First-principles data

formula; symmetry; case; experiment; method; volume [Å³ per atom]
Ti2SrBaO6; Fm-3m; at 7.5 GPa; -; GGA-PBE; 12.1
zincblende InP; -; -2% biaxial strain in the (001) plane; unstrained InP (F-43m): volume 25.27 Å³/atom (diffraction); Vashishta (force field); 24.8
MgZn3O4; P3m1; at 9 GPa; -; GGA-PBEsol; 11.2
Ti8Si5Ge3; C2/m; -; -; optB88-vdW; 15.6
Ba2LaTaO6; R-3; -1% biaxial strain in the (0001) plane; -; PET-OMat-S (machine-learned potential); 16.4
La2TiRuO6; P4/mmm; -; -; SevenNet-l3i5 (machine-learned potential); 12.6
NiSrNaO3; Cmce; -; -; PBE+U; 15.0
AlGaScY2N5; Cm; -0.75% uniaxial strain along [100]; -; GGA-PBEsol; 11.7